At the r2SCAN level, hexagonal Fe3Ge shows a net magnetic moment μ of 1.79 μ_B/atom. Measurements on Fe3Ge (P63/mmc) find a saturation moment per atom of 1.43 μB (Ni3Sn type).
According to BEEF-vdW, B2 FeCo (Pm-3m, #221) has a net magnetic moment μ of 2.26 μ_B/atom. Experiment gives FeCo (Pm-3m) a net moment of 2.42 μB/atom (at room temperature, by vibrating sample magnetometry, on an annealed powder).
According to LDA+SOC, Pt3Pd3V2 (Fmmm, #69) has a net magnetic moment μ of 0.29 μ_B/atom.
According to WC, Ru3Si (Fm-3m, #225) has a net magnetic moment μ of 0.39 μ_B/atom.
According to rVV10, ordered ReS0.5Se0.5Te (R3m, #160) has a net magnetic moment μ of 0.22 μ_B/atom.
At the HSE06 level, Ag2USi2 (I4/mmm, #139) shows a net magnetic moment μ of 0.00 μ_B/atom.
According to revM06, UTlF6 (R-3, #148) has a net magnetic moment μ of 0.12 μ_B/atom.
According to HSE06, Fe3SnCd2 (P4/mmm) (on the lattice of Fe3GaCd2) has a net magnetic moment μ of 1.37 μ_B/atom.
At the r2SCAN level, MnBiCu2Se4 (I-42m, #121) shows a net magnetic moment μ of 0.50 μ_B/atom.
According to MS-B86bl, FeOsBaO6 (P312, #149) has a net magnetic moment μ of 0.22 μ_B/atom.
According to LDA, D019 GaFe3 (P6_3/mmc, #194) (+2% uniaxial strain parallel to [0001]) has a net magnetic moment μ of 1.51 μ_B/atom.
At the r2SCAN level, grattarolaite (Fe3PO7) (remark: not the ground state) shows a net magnetic moment μ of 1.36 μ_B/atom.
According to WC, CoRuTa2 (P4/mmm, #123) (at 12 GPa) has a net magnetic moment μ of 0.00 μ_B/atom.
At the PBEsol level, AuFe4Mo (F-43m, #216) (biaxial ε∥ = -1%, (001) plane) (remark: doubtful) shows a net magnetic moment μ of 1.02 μ_B/atom.
According to MS2, TaCoNiTi (F-43m) has a net magnetic moment μ of 0.86 μ_B/atom.
At the r2SCAN level, RhRuMnGe (F-43m, #216) ((001) biaxial strain, ε∥ = -3%, ε⊥ = 0) shows a net magnetic moment μ of 1.02 μ_B/atom.
At the MS-B86bl level, Pd3FeB4 (Pmm2, #25) (two-up, one-down spin sequence) shows a net magnetic moment μ of 0.07 μ_B/atom.
At the LDA level, CrFe2Ni5 (I4/mmm) (-3% biaxial strain in the (001) plane) (remark: doubtful) shows a net magnetic moment μ of 0.61 μ_B/atom.
At the r2SCAN level, Mo2VSe2Te4 (P3m1) shows a net magnetic moment μ of 0.12 μ_B/atom.
According to PBEsol, Al3Ir2PtCo2 (Pmm2, #25) (at the lattice parameters of Co2PtNi2Al3) has a net magnetic moment μ of 0.05 μ_B/atom.
At the rSCAN level, WMn3O6 (R-3, #148) (uniaxial [11-20] strain of -1.5%, laterally clamped) (remark: not the ground state) shows a net magnetic moment μ of 1.50 μ_B/atom.
According to r2SCAN, OsLaRa2O6 (Fm-3m, #225) (biaxial ε∥ = +1%, (001) plane) has a net magnetic moment μ of 0.30 μ_B/atom.
At the rVV10 level, C18H19Br2FeN6O3S2 (Cc, #9) (remark: doubtful: the run may have ended in a false, metastable or unconverged electronic or spin state) shows a net magnetic moment μ of 0.10 μ_B/atom.
At the SCAN+rVV10 level, Ti2NiFeO6 (R3, #146) shows a net magnetic moment μ of 0.60 μ_B/atom.
At the PBEsol level, Pd9Cr2Ti (P4/mmm, #123) shows a net magnetic moment μ of 0.45 μ_B/atom.
At the PBEsol level, CoMo2Ni3GeSi5 (P4mm) shows a net magnetic moment μ of 0.03 μ_B/atom.
According to WC, PdMnSb4 (P2/m, #10) (AFM ↑↓↑↓) has a net magnetic moment μ of 0.00 μ_B/atom.
At the LDA level, HfGaCr3Se8 (R3m, #160) (parallel magnetic moments) shows a net magnetic moment μ of 0.68 μ_B/atom.
According to r2SCAN, Ni5Ir (P-62m, #189) (at 4 GPa) has a net magnetic moment μ of 0.76 μ_B/atom.
According to M08-SO, C14H24N2NiO15P4 (C2/c, #15) (at 1 GPa) has a net magnetic moment μ of 0.03 μ_B/atom.
According to OFR2, NbCrN2 (Cm, #8) has a net magnetic moment μ of 0.00 μ_B/atom.
According to M11, SrMnCl4 (P2/m) has a net magnetic moment μ of 0.83 μ_B/atom.